Formula, Symmetry, System, Method, Calculated band gap [eV], lab value
2H delafossite YCuO2, -, -, HSE, 4.0, YCuO2 (phase not stated): optical gap = 3.5 eV
ThRh2P2, P4/nmm, -, GGA-PBEsol, 0.0, -
Nb3Sb4Te3, Im-3m, -, r²SCAN, 0.0, -
Y2O2(SeO3), Pnma, -, HSE, 5.4, -
pyrochlore Y2Ti2O7, Fd-3m, -, r²SCAN, 3.3, -
Mg2Zn5Ge4TeO18, P3, -, G0W0 with spin-orbit coupling, 4.9, -
Ba2AlTaO6, Fm-3m, -, HSE, 5.2, -
Tl2ZnSe4, P1, -, HSE, 1.2, -
ZrTeSe, C2/m, -, r2SCAN+rVV10, 0.2, -
CsInZr2O6, P-31m, -, HSE, 5.4, -
BaSiAs2, C2/m, -, HSE, 1.4, -
Rb2SeF6, Fm-3m, -, DD-r2SCANH with spin-orbit coupling, 8.1, -
hcp Ru, -, -, GGA-PBE, 0.0, "band gap = 0 eV (a metal, no gap)"
Cs2TlAgCl6, Fm-3m, -, r2SCAN+rVV10, 0.0, "band gap = 1.96 eV (double perovskite, direct, parity-forbidden transition)"
NbSeS, P-3m1, -, GGA-PBE, 0.0, -
LaPt2Ge2, I4/mmm, -, r²SCAN, 0.0, "LaPt2Ge2 (P21/c): band gap = 0 eV (a metal, no gap)"
RbIF, I4/mmm, -, HSE, 2.3, -
LiAlO2, P6_3mc, -, HSE, 8.3, -
PbInO2Cl, I4mm, -, HSE, 1.8, -
Li16Ga15AlO32, R-3m, -, HSE, 5.9, -
Li4CaCdO4, P2/m, -, DD-r2SCANH with spin-orbit coupling, 6.0, -
GaO(OH), P2_12_12_1, -, r²SCAN, 4.2, "GaO(OH) (Pnma): band gap = 4.9 eV (nanostructure, UV-vis absorption)"
LiReN2, P6_3/mmc, -, HSE, 0.8, -
Ba5Cd4Zn6O15, C2/m, -, HSE, 2.4, -
c-BN, -, -, DD-RSH-CAM, 6.6, band gap = 6.36 eV (cubic)
In2ZrBr6, I4/m, -, HSE, 3.0, -
hcp Cd, -, -, r²SCAN, 0.0, "band gap = 0 eV (a metal, no gap)"
scheelite-type RbTcO4, -, -, HSE, 4.9, -
cubic perovskite SrHfO3, -, -, r²SCAN, 4.4, band gap = 6.1 eV (cubic perovskite)
Ag3NbSe4, P-43m, start: r²SCAN, GW (G₀W₀@r2SCAN), 2.5, -
GaCl, C2/m, -, HSE, 1.3, -
lime (CaO), -, -, DD-RSH-CAM, 7.1, band gap = 6.9 eV (rocksalt)